When Ca₂N (space group R3̄m) (under an applied pressure of 4.5 GPa) is calculated with PBEsol, the density of states within about 0.2 eV of the Fermi energy is 0.326 states/eV per atom, the mean Fermi speed is 4.192 10⁵ m/s, the ħω_p (directional average) is 2.762 eV, the intraband plasma energy for polarisation parallel to the basal plane is 3.282 eV, the c-axis Drude plasma frequency is 1.162 eV and the orientation-averaged ρλ product is 29.23 10⁻¹⁶ Ω m². When Ca2N (R-3m) at ambient pressure is measured, the plasma energy is 2.78 eV (Drude-Lorentz fit to reflectivity).
We ran LDA on FeVO4 (space group Cmmm) and found that its density of states within about 0.2 eV of the Fermi energy is 0.723 states/eV per atom, its spin polarization around the Fermi energy is -60.93 % and its maximum atom-resolved spin moment is 1.357 μB. Experiment gives FeVO4 (P-1) an ordered moment of 4.51 μB (for Fe, the largest of three sites, along the ellipse's major axis, at 2 K, by neutron diffraction).
When BaCu₃O₄ (space group Cmmm) ((001) plane strained biaxially by +1%) is calculated with r2SCAN+D3(BJ), the density of states within about 0.2 eV of the Fermi energy is 0.385 states/eV per atom.
We ran r²SCAN on WSn₂S₆ (space group P3̄m1) and found that its density of states within about 0.2 eV of the Fermi energy is 0.176 states/eV per atom.
We ran LDA on HfZrCrN₃ (space group I4mm) and found that its density of states within about 0.2 eV of the Fermi energy is 0.350 states/eV per atom, its spin polarization around the Fermi energy is 4.28 % and its maximum atom-resolved spin moment is 2.534 μB.
When In₄NPSb₂ (space group R3m) (under an applied pressure of 1 GPa) is calculated with r²SCAN, the density of states within about 0.2 eV of the Fermi energy is 0.143 states/eV per atom.
When WMoAgAl₅ (space group P4/mmm) ((100) plane strained biaxially by +1.2%) is calculated with LAK, the density of states within about 0.2 eV of the Fermi energy is 0.118 states/eV per atom.
When CaCr₂PAs (space group P3m1) (under an applied pressure of 4 GPa) is calculated with LDA, the density of states within about 0.2 eV of the Fermi energy is 0.900 states/eV per atom, the spin polarization around the Fermi energy is 48.87 % and the maximum atom-resolved spin moment is 0.763 μB.
We ran PBE on delta-AuSn (space group P63/mmc) (at 2 GPa) and found that its density of states within about 0.2 eV of the Fermi energy is 0.327 states/eV per atom and its mean Fermi speed is 11.59 10⁵ m/s.
When CdPbAsCl (space group P3m1) (under an applied pressure of 3 GPa) is calculated with LDA, the density of states within about 0.2 eV of the Fermi energy is 0.203 states/eV per atom.
When AgAu₂In (space group F4̄3m) is calculated with revPBE, the density of states within about 0.2 eV of the Fermi energy is 0.266 states/eV per atom and the mean Fermi speed is 13.35 10⁵ m/s.
When PbBiGaTe₄ (space group I4̄m2) is calculated with PBEsol (remark: doubtful), the density of states within about 0.2 eV of the Fermi energy is 0.377 states/eV per atom.